Computed values

Mn$_{2}$BiSb (P-3m1)
functional: r2SCAN
average volume per atom: 22.8 Å3/atom

CuRhO(PO$_{4}$) (C2/c)
functional: r²SCANh
E$_{f}$: -1.57 eV/atom

CsAgCl$_{2}$ (Cmce)
functional: r2SCAN
E$_{f}$: -1.44 eV/atom

KB$_{2}$F$_{7}$ (R-3m)
functional: PBE0
average volume per atom: 22.0 Å3/atom

Rh$_{5}$B$_{2}$ (C2/m)
functional: r2SCAN
net magnetization: 0.14 μB/atom

HgSe (P63/mmc)
functional: PBE
average volume per atom: 24.9 Å3/atom
observed: HgSe (F-43m): volume 27.98 Å³/atom (diffraction)

NaSCN (sodium rhodanide) (R3m)
functional: r2SCAN
E$_{f}$: -0.39 eV/atom
observed: NaSCN (thiocyanate, Pnma): formation enthalpy -41.73 kcal/mol (298 K)

Mn$_{2}$GeO$_{6}$ (P2$_{1}$)
functional: r2SCAN
net magnetization: 0.00 μB/atom